At the PBEsol level, cubic perovskite strontium zirconate shows a ΔHf of -3.33 eV atom⁻¹. Measurements on SrZrO3 (Pnma) find a formation enthalpy of -1767.3 kJ/mol (298 K).
According to LDA, Sc4GaN5 (space group C2/m) has a ΔHf of -1.89 eV atom⁻¹.
At the optB88-vdW level, tetragonal strontium carbide (space group I4/mmm, #139) shows a ΔHf of -0.20 eV atom⁻¹. When SrC2 (I4/mmm) is measured, the formation enthalpy is -84.5 kJ/mol (tetragonal, 298 K).
At the PBE+U level, Co2ReCrO6 (space group R3) shows a ΔHf of -1.73 eV atom⁻¹.
According to r2SCAN+rVV10, Ge2TeSe (space group Pmc21) (remark: doubtful: it includes the strain energy of another functional's geometry) has a ΔHf of -0.09 eV atom⁻¹.
At the PET-MAD-S 1.6 (machine-learned potential) level, AuAlCl4 (space group R-3m) (remark: doubtful: it includes the strain energy of another functional's geometry) shows a ΔHf of -0.62 eV atom⁻¹.
According to LDA, rhombohedral TiSi4C5 (space group R3m, #160) has a ΔHf of -0.18 eV atom⁻¹.
According to PBEsol, monoclinic SbNb2BiO10 (space group Pm, #6) (remark: doubtful: it includes the strain energy of another functional's geometry) has a ΔHf of -1.72 eV atom⁻¹.
According to PBE, tetragonal La3Sc3Tl2C2 (space group P-4m2, #115) (remark: doubtful: it includes the strain energy of another functional's geometry) has a ΔHf of -0.32 eV atom⁻¹.
At the optB86b-vdW level, trigonal WReS2Te2 (space group P3m1, #156) shows a ΔHf of -0.26 eV atom⁻¹.
At the PBE level, tetragonal Mn6IrNiN2 (space group P4/mmm, #123) shows a ΔHf of -0.10 eV atom⁻¹.
At the PET-OMAD-S (machine-learned potential) level, Al2BP3 (space group C222) shows a ΔHf of -0.36 eV atom⁻¹.
At the PET-OMat-S (machine-learned potential) level, rhombohedral silver chromium diselenide (AgCrSe2) (space group R-3m, #166) shows a ΔHf of -0.30 eV atom⁻¹.
At the r2SCAN+D4 level, tetragonal Cs3Ag2Cl5 (space group P4/mmm, #123) (remark: doubtful: it includes the strain energy of another functional's geometry) shows a ΔHf of -1.44 eV atom⁻¹.
According to PET-MAD-S 1.6 (machine-learned potential), trigonal ZrNbN2 (space group P-3m1, #164) has a ΔHf of -1.55 eV atom⁻¹.
At the PBE level, β-yttrium disilicate shows a ΔHf of -3.26 eV atom⁻¹.
According to PBEsol, rhombohedral TiMo (space group R-3m, #166) has a ΔHf of 0.17 eV atom⁻¹.
At the PBE level, MgCdCa2O4 (space group P3m1) shows a ΔHf of -2.32 eV atom⁻¹.
At the WC level, tetragonal HfVN2 (space group P4/mmm, #123) (ferromagnetically ordered) (remark: doubtful: it includes the strain energy of another functional's geometry) shows a ΔHf of -1.47 eV atom⁻¹.
According to PET-OMat-S (machine-learned potential), rhombohedral rhodium aluminide (RhAl) (space group R-3m, #166) has a ΔHf of -0.73 eV atom⁻¹. Experimentally, RhAl (Pm-3m) has a formation enthalpy of -212.7 kJ/mol (powder, direct synthesis calorimetry).
According to PBEsol, YSc3B4O12 (space group R32) has a ΔHf of -3.12 eV atom⁻¹.
According to AM05, trigonal Zn3SeTe2 (space group P3m1, #156) (remark: doubtful: it includes the strain energy of another functional's geometry) has a ΔHf of -0.46 eV atom⁻¹.
At the PBE+U level, cubic Eu6Ag23P (space group Fm-3m, #225) shows a ΔHf of -0.24 eV atom⁻¹.
At the PET-OMat-S (machine-learned potential) level, monoclinic HfTaSi8C10 (space group Cm, #8) shows a ΔHf of -0.11 eV atom⁻¹.
According to PBE, ScYN2 (space group P2/m) (remark: doubtful: it includes the strain energy of another functional's geometry) has a ΔHf of -1.76 eV atom⁻¹.
According to r2SCAN, cubic PbGe (space group F-43m, #216) has a ΔHf of 0.22 eV atom⁻¹.
At the PBEsol level, monoclinic zinc tetraphosphide (ZnP4) (space group P2_1/c, #14) shows a ΔHf of -0.11 eV atom⁻¹.
At the LDA level, beta-antimony telluride shows a ΔHf of -0.06 eV atom⁻¹. Experiment gives Sb2Te3 (rhombohedral, R-3m) a formation enthalpy of -56.5 kJ/mol, or -0.117 eV/atom (298 K).
At the r2SCAN level, NbSe2F (space group Amm2) (remark: doubtful: it includes the strain energy of another functional's geometry) shows a ΔHf of -1.22 eV atom⁻¹.
At the PBEsol level, monoclinic NiCu3Al3 (space group Cm, #8) shows a ΔHf of -0.31 eV atom⁻¹.
At the LDA level, tetragonal CdCoO2 (space group P-4m2, #115) (remark: not the ground state) shows a ΔHf of -0.94 eV atom⁻¹.
At the PET-OMAD-S (machine-learned potential) level, γ-silicon nitride shows a ΔHf of -1.18 eV atom⁻¹. In the lab, it shows a formation enthalpy of -776 kJ/mol (powder, oxide melt drop solution calorimetry).